Computed values

Compound	Symmetry	System	Method	Remark	Result	measured
orthorhombic MnZnF2Cl2	Cmmm	(100) face, slab thickness = 13.6 Å	PBEsol+U	doubtful: it includes the strain energy of another functional's geometry	surface energy 0.30 J/m²	-
tetragonal Au2CuIn	P4/mmm	with +1% equibiaxial strain applied parallel to (001)	PBE	-	lattice constant a 4.262 Å; lattice constant c 3.875 Å	-
LiLa2TaO6	P21/c	-	vdW-DF-cx	doubtful	electron effective mass 2.16 electron masses	-
rhombohedral Li2BiSbO6	R3	-	vdW-DF-cx	-	electron effective mass 0.42 electron masses	-
Zr2Ti3N5	C2/m	neutral Zr-on-Ti antisite (site 1 of 2), 30-atom cell	PBEsol	-	density of states within about 0.4 eV of the Fermi level 0.389 states/eV per atom	-
trigonal Zr3S2Se4	P-3m1	neutral Se antisite on the S site (Se_S), supercell size: 36 atoms, reference: pure elements	r2SCAN	doubtful: it includes the strain energy of another functional's geometry	formation energy 0.41 eV	-
tetragonal BaMg2Pb2	P4/nmm	-	r2SCAN+rVV10	doubtful	density of states within about 0.4 eV of the Fermi level 0.217 states/eV per atom	-
P	-	substitutional Sb dopant (Sb_P) in a sheet, 1 out of 32	WC	doubtful	electron affinity 4.23 eV	-
fluoroperovskite CsCaF3	-	neutral Ca antisite on the Cs site (Ca_Cs), 35-site supercell	PBE	-	mean outward shift of the defect site's first shell of neighbours -0.004 Å; largest shift of a host atom 0.542 Å	-
tetragonal Hf2Nb2C2PN	I4/mmm	-	PET-OMat-S (machine-learned potential)	-	elastic Debye temperature 512.6 K	-
L12 NbZn3	-	(111) face, slab thickness = 4.5 Å	PBEsol	doubtful: it includes the strain energy of another functional's geometry	surface energy 1.75 J/m²	-
WZ InAs	-	(11-20) face, slab thickness = 8.7 Å	rev-vdW-DF2	-	electron affinity 4.35 eV	InAs (zincblende, F-43m): electron affinity 4.9 eV (298 K)
AgCu5Sn2	Pmm2	neutral Sn vacancy (site 2 of 2), 32-atom cell	r2SCAN	-	mean outward shift of the defect site's first shell of neighbours -0.092 Å; largest shift of a host atom 0.140 Å	-
ε-GaTe	P-6m2	sheet, 3-layer-thick film	HSE06@PBE	-	theoretical smallest direct gap 1.717 eV	GaTe (P63/mmc): smallest direct gap 1.45 eV (film, optical transmission)
tetragonal Sr5Si2Se	P4/mmm	substitutional La on the Sr site (La_Sr) (4-fold site), La doping level: 20%	PBE	-	density of states within about 0.4 eV of the Fermi level 0.724 states/eV per atom	-
monoclinic ordered W0.5Mo0.5O3	Pm	sheet, 1-layer	PBE	doubtful: it includes the strain energy of another functional's geometry	formation energy -1.99 eV per atom	-